Compound, Symmetry, Functional, Result, expt.
RbBiTe2, R-3m, PBE, heat of formation -0.6 eV atom⁻¹, -
BaGa2Te4, I422, r2SCAN+rVV10, ρ_calc 5.37 g/cm3; ΔE vs. competing phases 7 meV/atom; cohesive energy 3.54 eV atom⁻¹, -
RbLiS, P4/nmm, HSE06, calculated band gap 3.8 eV, -
alpha-MgH2, P42/mnm, HSE06, calculated smallest direct gap 5.79 eV, -
U2O2Cl5, C2/m, r2SCAN, heat of formation -2.6 eV atom⁻¹, "U2O2Cl5 (phase not stated): formation enthalpy = -2197.4 kJ/mol (single crystal, 298.15 K, solution calorimetry)"
MgGa2Te4, R-3m, HSE06, calculated smallest direct gap 0.62 eV, -
cubic perovskite NaMgH3, -, HSE06, calculated smallest direct gap 6.17 eV, -
Rb3CdInCl6, R-3c, r2SCAN+rVV10, net spin moment 0.0 μB per atom, -
CsW4O12, F-43m, PBEsol, calculated band gap 0.0 eV, -
MnOsSi2, Fm-3m, r2SCAN, heat of formation -0.2 eV atom⁻¹, -
CuSO4·H2O, P-1, PBE, heat of formation -1.0 eV atom⁻¹, formation enthalpy = -1085.8 kJ/mol for CuSO4(H2O)
TaCo2RhH, P4/mmm, r2SCAN, net spin moment 0.2 μB per atom, -
Ca3Y4Te5Br8, C2/m, r2SCAN+rVV10, heat of formation -2.0 eV atom⁻¹, -
Mg4S5O18, P-1, r2SCAN+rVV10, net spin moment 0.0 μB per atom, -
RbAuTe, Pmma, r2SCAN, volume per atom 39 Å3/atom, volume = 36.20 Å³/atom (diffraction)
chalcopyrite AgGaS2, I-42d, "G0W0@r2SCAN, before the exciton", one-shot GW bandgap before subtracting the exciton binding energy 2.39 eV, -